{"formula": "SrSnO3", "sg": "P63mc", "case": "at 15 GPa", "xc": "SevenNet-0 (machine-learned potential)", "mean atomic volume [Å³ per atom]": 13.6, "observed": "SrSnO3 (Pnma) at ambient pressure: volume = 13.13 Å³/atom (diffraction)"}
{"formula": "Hf2 S3 Te1", "sg": "P3m1", "xc": "r²SCAN+D3(BJ)", "mean atomic volume [Å³ per atom]": 24.3}